Computed values

Calculations on Cr3O8 (space group P-1, No. 2) with r2SCAN+U yield a volume of 13.7 Å^3/atom. Calculations on Rh2Te (space group Pnma) with DFT-PBE yield a ρ of 10.74 g cm⁻³, an energy relative to the most stable decomposition products of 87 meV per atom, a cohesive energy E_c of 4.75 eV per atom and a total density of states (TDOS) at E_F of 0.31 per eV per atom. Calculations on distorted infinite-layer CaFeO2 with PBEsol+DMFT at 600 K yield a relative spectral weight of the magnetic ions at the poorer edge of that gap of 78 %. With r2SCAN+rVV10, we obtain for NaZr3Se6 (space group R-3, No. 148) a net magnetization of 0.00 μB/atom. Calculations on NaCoCr2O8 (space group C2/m, No. 12) with DFT-r2SCAN yield a volume of 12.4 Å^3/atom. With DFT-PBE, we obtain for RbKIBr (space group R3m) a volume of 44.7 Å^3/atom. Calculations on CrSeCl (space group P213, No. 198) with DFT-PBE yield a net magnetization of 1.00 μB/atom. With DFT-r2SCAN, we obtain for RbBr3 (space group P6222) a ρ of 3.48 g cm⁻³, an energy relative to the most stable decomposition products of 134 meV per atom and a cohesive energy E_c of 2.12 eV per atom. With DFT-PBE, we obtain for Ce2B7C (space group Pmc21, No. 26) a calculated E_g of 0.00 eV. With r2SCAN+rVV10, we obtain for CsCrTe (space group P4/nmm) a net magnetization of 0.00 μB/atom. Calculations on LiAuI4 (space group P21/c, No. 14) with optB86b-vdW yield a volume of 32.9 Å^3/atom. As measured, LiAuI4 (P21/c) has a volume of 33.09 Å³/atom (diffraction). Calculations on Ca4SiSBr2 (space group Imma, No. 74) with DFT-HSE06 yield a calculated E_g^dir of 0.51 eV.